{"formula": "Rb2AuAgS2", "sg": "C2/m, no. 12", "xc": "mTASK", "calculated minimum vertical band gap [eV]": 3.002}
{"formula": "ordered LiIn0.5Ga0.5Se2", "sg": "I-4, no. 82", "case": "under an applied pressure of 3 GPa", "xc": "PBEsol+D3(BJ)", "calculated minimum vertical band gap [eV]": 2.090}
{"formula": "M-type yttrium tantalate", "case": "+3% [100] uniaxial strain", "xc": "PBE0", "calculated minimum vertical band gap [eV]": 6.758, "energy relative to the unstrained structure [meV per atom]": 6.282, "uniaxial tensile stress (negative in compression) [GPa]": 4.934, "measured": "unstrained YTaO4 (C2/c): band gap 5.0 eV (transmittance)"}
{"formula": "Cu2HgTiS4", "sg": "I-42m, no. 121", "xc": "AM05", "calculated minimum vertical band gap [eV]": 0.580}
{"formula": "InBr2I", "sg": "P63/mmc, no. 194", "xc": "AM05", "calculated minimum vertical band gap [eV]": 1.441}
{"formula": "ZnSbS3", "sg": "C2/m, no. 12", "xc": "r2SCAN+rVV10+SOC", "calculated minimum vertical band gap [eV]": 0.677}
{"formula": "AcBr2I", "sg": "Cmcm, no. 63", "case": "+3% [010] uniaxial strain", "xc": "hybrid DFT (HSE06)", "calculated minimum vertical band gap [eV]": 3.928}
{"formula": "cuprite copper(I) oxide", "case": "+1.5% [111] uniaxial strain", "xc": "HSE12s", "calculated minimum vertical band gap [eV]": 2.269, "measured": "unstrained Cu2O (cuprite, Pn-3m): band gap 2.17 eV"}
{"formula": "sodium tin bromide", "sg": "Cmc21, no. 36", "xc": "hybrid DFT (HSE06)", "calculated minimum vertical band gap [eV]": 3.197}
{"formula": "Sr3Zn3BiAs2H3", "sg": "R3, no. 146", "case": "under an applied pressure of 5 GPa", "xc": "PBEsol+U", "calculated minimum vertical band gap [eV]": 1.212}
{"formula": "ordered In0.8Al0.2Sb", "sg": "I-4m2, no. 119", "case": "applied [110]–[001] shear of +0.75%", "xc": "HISS", "calculated minimum vertical band gap [eV]": 1.058, "energy relative to the unstrained structure [meV per atom]": 0.213, "τ [GPa]": 0.273}
{"formula": "Ag2ZnTiS3Te", "sg": "Cm, no. 8", "xc": "hybrid DFT (HSE06)", "calculated minimum vertical band gap [eV]": 1.547}